DFT (PBEsol) gives Co₄MnNi₄ (I4/mmm) a volume of 10.6 Å³/atom.

DFT (r2SCAN) predicts that BeHgTe₃Zn (Imm2) has a volume of 28.6 Å³/atom.

hybrid DFT (HSE06) gives Tl2LiMnH6 (P-3m1) a volume of 13.2 Å³/atom.

DFT (r2SCAN) predicts that Bi₂Rh₂Sr (P2₁/m) has a volume of 24.3 Å³/atom.

DFT (PBEsol) predicts that cupric molybdate (Cmcm) has a volume of 12.7 Å³/atom. In the lab, CuMoO4 (P-1) shows a volume of 11.13 Å³/atom (diffraction).

PET-MAD-S 1.6 (machine-learned potential) predicts that BaCa₄P₄Sr (C2/m) has a volume of 29.8 Å³/atom.

DFT (PBEsol) predicts that I₄PbTl₂ (C2/m) has a volume of 42.6 Å³/atom.

DFT (r2SCAN) gives AlSnS2 (R-3m) a volume of 21.2 Å³/atom.

PET-MAD-S 1.6+D3(BJ) (machine-learned potential) gives AsGa₅N₂P₂ (Imm2) a volume of 16.4 Å³/atom.

hybrid DFT (HSE06) predicts that As₃Ca₂Cu₄Ge (P4̄m2) has a volume of 17.7 Å³/atom.

PET-OMat-S (machine-learned potential) gives RuTe₂Zr₆ (P6̄2m) a volume of 21.8 Å³/atom.

DFT (r2SCAN) gives AgCu5 (P4/mmm) a volume of 12.5 Å³/atom.

DFT (r2SCAN) predicts that cobalt(II) tellurite (Pnma) (remark: not the ground state) has a volume of 12.0 Å³/atom.

PET-OMat-S (machine-learned potential) predicts that CrSi2 (Fddd) has a volume of 11.9 Å³/atom. When CrSi2 (P6422) is measured, the volume is 12.02 Å³/atom (diffraction).

PET-OMat-S (machine-learned potential) gives Ge₂MoNb₂ (P4/mbm) a volume of 16.5 Å³/atom.

r2SCAN+D3(BJ) gives α-uranic oxide (P3̄m1) a volume of 12.7 Å³/atom. Experimentally, UO3 (Pm-3m) has a volume of 17.82 Å³/atom (diffraction).